Simulation summary

According to r2SCAN+SOC, AlAgCu4 in F-43m has an average volume per atom of 13.2 Å³ per atom.
At the r2SCAN+rVV10 level, LiGeAs in R-3m shows an average volume per atom of 18.7 Å³ per atom.
According to hybrid DFT (HSE06), TiCo2Al2 in I4/mmm (under 4 GPa) (remark: doubtful: it relaxed to a cell whose proportions differ from the given one's by over 8%) has an average volume per atom of 13.5 Å³ per atom.
According to MACE-MPA-0 (machine-learned potential), Cu2InGaS4 in I-4 has an average volume per atom of 20.5 Å³ per atom.
According to hybrid DFT (HSE06), Cd2SnSiAsSb3 in P1 has an average volume per atom of 30.8 Å³ per atom.
According to BEEF-vdW, Cd3HgS2Te2 in R3m has an average volume per atom of 32.0 Å³ per atom.
At the DFT (r2SCAN) level, CsSrH2F in P4/mmm (+2% biaxial strain in the (001) plane) shows an average volume per atom of 23.2 Å³ per atom.
At the DFT-PBEsol level, Pd2CuAl in Cmmm shows an average volume per atom of 13.4 Å³ per atom.
According to vdW-DF2, NbAg3Au in Cm has an average volume per atom of 19.7 Å³ per atom.
At the r2SCAN+D3(BJ) level, Ba2GaTaO6 in Fm-3m shows an average volume per atom of 13.0 Å³ per atom.
At the DFT-PBEsol level, Mg2AuN in R3m shows an average volume per atom of 14.2 Å³ per atom.
At the r2SCAN+SOC level, Mg2CdZnTe2Se2 in Pmm2 shows an average volume per atom of 29.2 Å³ per atom.
According to DFT-PBEsol, K4Na2PAs in P-6m2 has an average volume per atom of 30.7 Å³ per atom.
At the hybrid DFT (HSE06) level, ZrNbAl in I4/mmm shows an average volume per atom of 19.3 Å³ per atom.
At the DFT-PBEsol level, rutile tin(IV) oxide in P4_2/mnm shows an average volume per atom of 12.2 Å³ per atom. In the lab, SnO2 (P42/mnm) shows a volume of 11.91 Å³/atom (diffraction).
According to DFT-PBEsol, rocksalt silver monochloride in Fm-3m (under uniaxial strain of +0.8% in the [111] direction) has an average volume per atom of 20.2 Å³ per atom. Experimentally, unstrained AgCl (Fm-3m) has a volume of 21.33 Å³/atom (diffraction).
At the rVV10 level, CB4Cl6O in R3m shows an average volume per atom of 20.8 Å³ per atom. In the lab, it shows a volume of 22.69 Å³/atom (292 K, diffraction).
At the r2SCAN+rVV10 level, ScAuZnIn in F-43m shows an average volume per atom of 18.4 Å³ per atom.
According to r2SCAN+SOC, Ti3Au in Cmcm has an average volume per atom of 16.8 Å³ per atom. As measured, Ti3Au (Pm-3m) has a volume of 17.83 Å³/atom (diffraction).
According to BEEF-vdW, zirconium(IV) telluride in R-3m (+0.5% (0001) biaxial strain) has an average volume per atom of 33.9 Å³ per atom.
At the HISS level, LiGaSSe in I212121 shows an average volume per atom of 21.3 Å³ per atom.
At the PET-OMat-S (machine-learned potential) level, Cs4PI in R-3m shows an average volume per atom of 59.0 Å³ per atom.
According to hybrid DFT (HSE06), Ag2CuAl in P4mm has an average volume per atom of 15.5 Å³ per atom.
At the rVV10 level, TaNbF8 in Cmmm (remark: doubtful: it relaxed to a cell whose proportions differ from the given one's by over 8%) shows an average volume per atom of 13.4 Å³ per atom.